Simulation summary

Calculations on Ge4PbSi3 (R3m) (-1.5% equibiaxial strain in (0001)) with r2SCAN (remark: without LO-TO splitting) yield a highest optical phonon frequency at Γ of 396 cm^-1.
With PBEsol, we obtain for cesium hexachloroniobate(V) (CsNbCl6) (R-3) (at 8 gigapascals) (remark: without LO-TO splitting) a highest optical phonon frequency at Γ of 394 cm^-1.
With r2SCAN+D3(BJ), we obtain for PF5 (P63/mmc) (remark: without LO-TO splitting) a highest optical phonon frequency at Γ of 1001 cm^-1.
Calculations on inverse Heusler Mn2RuSn (F-43m) (-1.5% equibiaxial strain in (111)) with r2SCAN (remark: without LO-TO splitting) yield a highest optical phonon frequency at Γ of 253 cm^-1.
With PET-OMat-S (machine-learned potential), we obtain for B19 IrW (+1.5% equibiaxial strain in (100)) (remark: without LO-TO splitting) a highest optical phonon frequency at Γ of 175 cm^-1.
Calculations on S4Se2V2Zr (P-3m1) with rVV10 (remark: without LO-TO splitting) yield a highest optical phonon frequency at Γ of 361 cm^-1.
Calculations on MnNi5 (Cmmm) with r2SCAN (remark: without LO-TO splitting) yield a highest optical phonon frequency at Γ of 290 cm^-1.
With HSE06, we obtain for Cl4K2NaRb (P2/m) (remark: without LO-TO splitting) a highest optical phonon frequency at Γ of 168 cm^-1.
With r2SCAN+D3(BJ), we obtain for 2H-tantalum disulfide (P63/mmc) (+3% axial strain along [11-20] at fixed cross-section) (remark: without LO-TO splitting) a highest optical phonon frequency at Γ of 403 cm^-1. Experiment gives unstrained TaS2 (2H, P63/mmc) a highest zone-centre phonon of 400 cm⁻¹ (Raman spectroscopy).
Calculations on open-framework silicon (Si24) (Cmcm) (-0.5% equibiaxial strain in (010)) with GFN1-xTB (tight binding) (remark: without LO-TO splitting) yield a highest optical phonon frequency at Γ of 484 cm^-1. In the lab, unstrained Si (diamond, Fd-3m) shows a highest zone-centre phonon of 521 cm⁻¹ (Raman scattering).
Calculations on MoPtTe4 (P-3m1) with rVV10 (remark: without LO-TO splitting) yield a highest optical phonon frequency at Γ of 201 cm^-1.
Calculations on L12 trinickel aluminide (+3.6% equibiaxial strain in (110)) with r2SCAN (remark: without LO-TO splitting) yield a highest optical phonon frequency at Γ of 343 cm^-1.
With PBEsol, we obtain for AlInP2 (P3m1) (remark: without LO-TO splitting) a highest optical phonon frequency at Γ of 410 cm^-1.
With r2SCAN, we obtain for GaNTi2 (R-3m) (strained +0.75% in shear between [1-100] and [0001]) (remark: without LO-TO splitting) a highest optical phonon frequency at Γ of 598 cm^-1.
With PET-MAD-S 1.6 (machine-learned potential), we obtain for WC-type zirconium monosulfide (remark: without LO-TO splitting) a highest optical phonon frequency at Γ of 323 cm^-1.
Calculations on Co3Ni (Pm-3m) (at 4.5 gigapascals) with LDA (remark: without LO-TO splitting) yield a highest optical phonon frequency at Γ of 283 cm^-1.
With r2SCAN, we obtain for CaCuF6 (R-3) (-1.6% equibiaxial strain in (0001)) (remark: without LO-TO splitting) a highest optical phonon frequency at Γ of 575 cm^-1.
With PBEsol, we obtain for F6In2Ti (C2/m) (remark: without LO-TO splitting) a highest optical phonon frequency at Γ of 574 cm^-1.
With PBEsol, we obtain for Mg5O2Te3 (I-4m2) (remark: without LO-TO splitting) a highest optical phonon frequency at Γ of 471 cm^-1.
Calculations on B3N2P (I-4m2) (+1.5% uniaxial strain along [100]) with PBEsol (remark: without LO-TO splitting) yield a highest optical phonon frequency at Γ of 1025 cm^-1.
With AM05, we obtain for CuSnTi2 (P4/mmm) (remark: without LO-TO splitting) a highest optical phonon frequency at Γ of 306 cm^-1.
Calculations on YCo2P2 (I4/mmm) (-0.8% biaxial strain in the (100) plane) with r2SCAN (remark: without LO-TO splitting) yield a highest optical phonon frequency at Γ of 398 cm^-1.
Calculations on chalcopyrite AlGaP2 with r2SCAN (remark: without LO-TO splitting) yield a highest optical phonon frequency at Γ of 445 cm^-1.
Calculations on Zn2CdHgS3Se (Pm) with r2SCAN (remark: without LO-TO splitting) yield a highest optical phonon frequency at Γ of 313 cm^-1.